- GeTe in P63mc: r2SCAN+D4 theoretical energy gap 0.0 eV; vs observed: GeTe (distorted rock salt, R3m): band gap = 0.6 eV
- BaSn2F6·H2O in P-1: r2SCAN+rVV10 theoretical energy gap 4.4 eV
- BaGe3O9Sr2 in P-1: DFT-HSE06 theoretical energy gap 5.1 eV
- Ac4AsS3 in C2/m: DFT-r2SCAN theoretical energy gap 0.0 eV
- BNbSi in Cmcm: DFT-r2SCAN theoretical energy gap 0.0 eV
- Li2Mg2GaAlN4 in P21: DFT-HSE06 theoretical energy gap 4.0 eV
- Bi3PbTl4 in I4/mmm: DFT-r2SCAN theoretical energy gap 0.0 eV
- MgHf3Co4Sb4 in P-43m: DFT-r2SCAN theoretical energy gap 0.0 eV